Calculated properties

Q: What does GGA-PBEsol give for BaCaHf2O6 (Amm2)?
A: The volume is 14 Å³ per atom.

Q: What does optPBE-vdW give for Zn3Np (No. 221) (remark: not the ground state)?
A: The volume is 20 Å³ per atom.

Q: What does SevenNet-0 (machine-learned potential) give for Mo10CuAgAl4 (I-42m)?
A: The volume is 15 Å³ per atom.

Task: estimate the r²SCAN result for Sn2Hf (No. 63).
Answer: volume 23 Å³ per atom

Task: estimate the r²SCAN result for Hf2CN4 (P-3m1).
Answer: volume 12 Å³ per atom

Task: estimate the GGA-PBEsol result for TiCo2NiSi4 (Pm).
Answer: volume 12 Å³ per atom

Q: What does GGA-PBEsol give for Ni3PtPd3Mn (No. 115) (remark: doubtful)?
A: The volume is 13 Å³ per atom.

When MgPt3 (P4/mmm) is measured, the volume is 14.00 Å³/atom (diffraction).
Q: What does EAM (force field) give for MgPt3 (No. 139)?
A: The volume is 16 Å³ per atom.

Q: What does GGA-PBEsol give for Tl6ScCa (No. 123)?
A: The volume is 26 Å³ per atom.

Q: What does r²SCAN give for MgHgZn2TeSe3 (Cm)?
A: The volume is 27 Å³ per atom.

In the lab, BiAuCa (F-43m) at ambient pressure shows a volume of 26.80 Å³/atom (diffraction).
Task: estimate the r²SCAN result for BiAuCa (No. 194) (at 2 GPa).
Answer: volume 26 Å³ per atom

Q: What does SevenNet-l3i5 (machine-learned potential) give for NbZrTi2O8 (P422)?
A: The volume is 11 Å³ per atom.